Simulation summary

- Ge11Si (Cm), under biaxial strain of +1% in the (010) plane, other dimensions fixed: GFN1-xTB (tight binding) calculated band gap 0.00 eV
- GeSiO4 (Cmmm), -1% biaxial strain in the (001) plane: DFT-LDA calculated band gap 3.01 eV
- MgScAlO4 (magnesium scandium aluminum oxide) (R3m): PBEsol0 calculated band gap 6.69 eV
- In2PBi (R3m): PW91 calculated band gap 0.00 eV
- kesterite-type Cu2ZnSnS4, +3% equibiaxial strain in (001): B3LYP calculated band gap 1.38 eV
- SnBiBr (tin bismuth bromide) (P3m1): rVV10 calculated band gap 0.00 eV
- TiSi (titanium silicide) (Fm-3m): SCAN calculated band gap 0.00 eV [measured: TiSi (Pnma): band gap 0 eV (metallic, no gap)]
- SrPbAsBr (Pmm2), under 1.5 GPa: PBE+D3(BJ) calculated band gap 0.33 eV
- Li2ZrMoO6 (lithium zirconium molybdenum oxide) (R3): GW (G0W0 from PBE) calculated band gap 4.89 eV
- Ta2WSi6 (tantalum tungsten silicide) (C222): r2SCAN+rVV10 calculated band gap 0.00 eV
- TaVO5 (tantalum vanadium oxide) (Pmm2), +1.5% shear, axes [010] and [001]: r2SCAN meta-GGA calculated band gap 1.20 eV
- Ga4TeSeS2 (P3m1): GW (G0W0 from PBE) calculated band gap 1.26 eV
- 2H-AgNiO2 (P63/mmc): PW91 calculated band gap 0.00 eV
- Fe4P (iron phosphide) (Pm-3m): DFT-LDA calculated band gap 0.00 eV
- Mo2S3Te (Imm2), under 6 GPa: vdW-DF-cx calculated band gap 0.27 eV
- monoclinic GaAlO3, +3.6% equibiaxial strain in (010): HSE06@PBE calculated band gap 4.35 eV [measured: GaAlO3 (alloy, R-3c): band gap 6.45 eV (film, XPS energy-loss onset)]
- 19H-SiC (P3m1): HSE06@PBE calculated band gap 2.91 eV [measured: SiC (2H, P63mc): band gap 3.3 eV (indirect)]
- ScGaO3 (Cm), -2.4% biaxial strain in the (010) plane: GGA-PBE calculated band gap 2.91 eV
- MnSiO4 (Cmmm): GGA-PBE (remark: not the ground state) calculated band gap 0.00 eV
- PdTiN2 (palladium titanium nitride) (P63/mmc): revPBE calculated band gap 0.00 eV
- Ruddlesden-Popper Sr2HfO4, +0.8% equibiaxial strain in (100): HSE06@PBE calculated band gap 5.28 eV
- Cd5SSe2Te2 (R3m), -0.5% uniaxial strain parallel to [0001]: PBE+D3 calculated band gap 0.16 eV
- MoVW2Se8 (molybdenum vanadium tungsten selenide) (P2/m): r2SCAN meta-GGA calculated band gap 0.00 eV
- thortveitite-type In2Ge2O7, under 10 GPa: GGA-PBEsol calculated band gap 2.21 eV [measured: In2Ge2O7 (C2/m) at ambient pressure: band gap 4.43 eV]
- Ba3Zr2SnO9 (barium zirconium tin oxide) (P4/mmm), under 3 GPa: HSE06@PBE calculated band gap 4.46 eV
- IrPtNi6Si8 (Pm): GGA-PBE calculated band gap 0.00 eV
- SnS (tin sulfide), freestanding sheet, ε_biax = +0.75% in plane: HSE03 calculated band gap 1.78 eV
- Hf2VTiN4 (hafnium vanadium titanium nitride) (Cmmm): GGA-PBEsol calculated band gap 0.00 eV
- Ti2CuAl intermetallic (P4/mmm): TPSS calculated band gap 0.00 eV
- Ir3PdFe3 (R3): GGA-PBEsol calculated band gap 0.00 eV
- RuCo2NiSi8 (C2/m), +1% biaxial strain in the (100) plane: r2SCAN meta-GGA calculated band gap 0.00 eV
- cubic diamond (C), uniaxial ε_[001] = -3%, ε_⊥ = 0: HSE06@PBE calculated band gap 4.50 eV [measured: unstrained C (diamond, Fd-3m): band gap 5.45 eV]